Calculated properties

Formula & Space group & Functional & Formation energy [eV per atom] & experiment \\
\hline
rosiaite-type strontium metaantimonate & - & HSE06 & -1.93 & - \\
Ag$_6$SF$_2$ & No. 162 & r2SCAN & -0.55 & - \\
SnSiO4 & P21/c & r2SCAN & -2.27 & - \\
Sm$_{12}$Ni$_{27}$Sb$_{20}$ & No. 25 & r2SCAN+rVV10 & -0.68 & - \\
orthorhombic silicon diarsenide & No. 55 & r2SCAN & -0.11 & formation enthalpy = -11.1 kJ/mol (298 K, direct synthesis drop calorimetry) \\
Cr$_3$N & No. 182 & PBEsol & -0.37 & - \\
LiGaO2 & Cm & HSE06 & -2.09 & - \\
Mg$_3$Hf$_2$N$_4$ & No. 166 & PBEsol & -1.33 & - \\
Si$_2$OS$_3$ & No. 162 & r2SCAN & -1.28 & - \\
HfZr$_2$Pd & No. 99 & r2SCAN & -0.35 & - \\
Ca5(BO3)3F & Cm & r2SCAN & -3.23 & - \\
Cs$_2$HgSiTe$_4$ & No. 15 & r2SCAN+rVV10 & -0.69 & - \\